First-principles data

r²SCAN gives trigonal RuCoNi (P3m1) a DOS near E<sub>F</sub> (about ±0.2 eV) of 1.141 states/eV per atom, an average Fermi velocity of 3.234 10⁵ m/s, a spin polarization near the Fermi level of -17.81 % and a maximum site-projected spin moment of 1.964 Bohr magnetons.
r²SCAN+D3(BJ) gives Al2Se2Te (R-3m) a DOS near E<sub>F</sub> (about ±0.2 eV) of 0.129 states/eV per atom.
GGA-PBEsol predicts that trigonal IrPtCu (P3m1) has a DOS near E<sub>F</sub> (about ±0.2 eV) of 1.293 states/eV per atom and an average Fermi velocity of 3.377 10⁵ m/s.
GGA-PBEsol gives orthorhombic Zr<sub>3</sub>MoN<sub>4</sub> (Cmmm) (external pressure of 12 GPa) a DOS near E<sub>F</sub> (about ±0.2 eV) of 0.308 states/eV per atom.
r²SCAN predicts that HfMo (Cmmm) has a DOS near E<sub>F</sub> (about ±0.2 eV) of 0.969 states/eV per atom and an average Fermi velocity of 5.594 10⁵ m/s.
GGA-PBE gives trigonal IrCoNiAl<sub>3</sub> (P3m1) a DOS near E<sub>F</sub> (about ±0.2 eV) of 0.615 states/eV per atom, a spin polarization near the Fermi level of -7.91 % and a maximum site-projected spin moment of 0.361 Bohr magnetons.
GGA-PBEsol gives a sheet of SnSSe (on the lattice of MoSSe) a DOS near E<sub>F</sub> (about ±0.2 eV) of 0.621 states/eV per atom.
PBEsol+SOC gives a two-dimensional structure of TiReS<sub>4</sub> a DOS near E<sub>F</sub> (about ±0.2 eV) of 0.318 states/eV per atom.
GGA-PBE predicts that tetragonal BaGeO<sub>2</sub>S (P4/mmm) (remark: doubtful) has a DOS near E<sub>F</sub> (about ±0.2 eV) of 0.283 states/eV per atom.
r²SCAN predicts that tetragonal SrAl<sub>2</sub>PbO<sub>6</sub> (P4/mmm) (external pressure of 2 GPa) has a DOS near E<sub>F</sub> (about ±0.2 eV) of 0.482 states/eV per atom.
rSCAN gives orthorhombic Mg<sub>6</sub>SnP (Amm2) (remark: doubtful) a DOS near E<sub>F</sub> (about ±0.2 eV) of 0.341 states/eV per atom.
GGA-PBEsol predicts that gamma′-Ni<sub>3</sub>Ga has a DOS near E<sub>F</sub> (about ±0.2 eV) of 0.932 states/eV per atom, an average Fermi velocity of 2.365 10⁵ m/s, a spin polarization near the Fermi level of -40.67 %, a G<sub>H</sub> of 85.15 GPa, an E<sub>VRH</sub> of 224.5 GPa and a single-crystal elastic constant C11 of 267.2 GPa. In the lab, it shows a C11 of 191.1 GPa (rectangular parallelepiped resonance).
GGA-PBE predicts that tetragonal ScVHg (I4mm) (remark: not the ground state) has a DOS near E<sub>F</sub> (about ±0.2 eV) of 0.892 states/eV per atom, an average Fermi velocity of 2.533 10⁵ m/s, a spin polarization near the Fermi level of 24.21 % and a maximum site-projected spin moment of 0.654 Bohr magnetons.
GGA-PBEsol predicts that tetragonal FePt<sub>2</sub>Ni<sub>3</sub> (P4/mmm) ((001)-plane biaxial strain: -1%) has a DOS near E<sub>F</sub> (about ±0.2 eV) of 1.259 states/eV per atom, a spin polarization near the Fermi level of -51.74 %, a maximum site-projected spin moment of 2.725 Bohr magnetons, an energy relative to the unstrained structure of 2.301 meV per atom and a half-trace of the in-plane stress tensor (compression negative) of -3.066 GPa.
GGA-PBE predicts that hexagonal Be<sub>2</sub>TaVC<sub>2</sub> (P-6m2) ((10-10)-plane biaxial strain: +1.5%) has a DOS near E<sub>F</sub> (about ±0.2 eV) of 0.519 states/eV per atom, an energy relative to the unstrained structure of 5.617 meV per atom and a half-trace of the in-plane stress tensor (compression negative) of 6.713 GPa.
r²SCAN gives tetragonal Na<sub>4</sub>Cd<sub>2</sub>CS<sub>2</sub> (P4/mmm) a DOS near E<sub>F</sub> (about ±0.2 eV) of 0.397 states/eV per atom.